| Compound | Symmetry | observed | Functional | Remark | E_f [eV/atom] |
|---|---|---|---|---|---|
| Lu5Ge3 | P6_3/mcm | formation enthalpy -744.8 kJ/mol (298.15 K) | PBE+D3 | - | -0.8 |
| pyrochlore Y2Ti2O7 | - | formation enthalpy -3874 kJ/mol (298 K) | BLYP | - | -3.5 |
| La5Ge3 | P6_3/mcm | - | LAK | - | -0.7 |
| LaAgSb2 | P4/nmm | - | r2SCAN+D4 | - | -0.9 |
| CeN | Fm-3m | formation enthalpy -1.69 eV/atom (rock salt) | DFT-HSE06 | - | -1.5 |
| cubic Laves phase HfZn2 | - | - | rVV10 | - | -0.2 |
| cubic Mg2Sn | - | formation enthalpy -0.278 eV/atom (298 K, derived from thermodynamic data) | DFT-r2SCAN | - | -0.3 |
| BaTm2ZnO5 | Pnma | - | r2SCAN0 | - | -3.3 |
| cubic Cu3N | - | formation enthalpy 17.8 kcal/mol, or 0.193 eV/atom (298 K) | rev-vdW-DF2 | - | 0.3 |
| fluorite-type SrF2 | - | formation enthalpy -289 kcal/mol (298 K) | rVV10 | - | -4.1 |
| BaSO4 | Pnma | formation enthalpy -1473.2 kJ/mol (298 K) | DFT-r2SCAN | - | -2.5 |
| FeAl2O4 | Fd-3m | formation enthalpy -1975 kJ/mol (cubic) | vdW-DF2 | - | -2.7 |
| Os2Si3 | Pbcn | formation enthalpy -49.5 kcal/mol (298 K) | DFT-r2SCAN | - | -0.4 |
| BiTeI | P3m1 | formation enthalpy -82.58 kJ/mol (298 K, EMF data of Aliev and Babanly 2008) | AM05 | it relaxed far from the starting structure | -0.4 |
| hP12-WB2 | - | - | r2SCAN+D4 | - | -0.4 |
| BaMn2As2 | I4/mmm | - | vdW-DF2 | - | -0.7 |
| SnGeS3 | P2_1/c | - | r2SCAN0 | - | -0.5 |
| tetragonal ADA (NH6AsO4) | - | formation enthalpy -1052 kJ/mol (298 K) | r2SCANh | - | -0.9 |
| Co3Al2Si3O12 garnet | - | - | r2SCAN+D4 | - | -2.6 |
| Tl2Hg3Te4 | C2/c | - | HSE06, corrected for spin-orbit coupling | - | -0.3 |
| Rb3Ti3O(PO4)3(P2O7) | Pca2_1 | - | r2SCANh | - | -2.8 |
| gamma′-Ni3Al | Pm-3m | formation enthalpy -36.6 kcal/mol (L1_2) | BEEF-vdW, with its ensemble's spread | - | -0.4 |
| Li3Al2 | R-3m | - | revPBE | - | -0.2 |
| rhombohedral BiFeO3 | R3c | - | r2SCAN0 | - | -1.6 |
| B33 HfPt | Cmcm | formation enthalpy -226 kJ/mol (experimental value quoted from Gachon et al.) | DFT-HSE06 | - | -1.3 |
| ilmenite NaBiO3 | R-3 | - | r2SCAN0 | - | -1.2 |
| CuFeSe2 | P-42m | - | r2SCAN+D4 | - | -0.4 |
| PbBi2S4 | Pnma | - | DFT-PBE | it relaxed far from the starting structure | -0.4 |
| YbTe | Fm-3m | - | r2SCAN+rVV10 | - | -1.8 |
| SrO2 | I4/mmm | formation enthalpy -641.42 kJ/mol, or -2.216 eV/atom (298 K) | optB86b-vdW | - | -2.1 |
| orthorhombic TbMnO3 | - | - | DFT-HSE06 | - | -2.8 |
| Rh2S3 | Pbcn | formation enthalpy -0.54 eV/atom (298 K, thermochemical tables) | DFT-r2SCAN | - | -0.6 |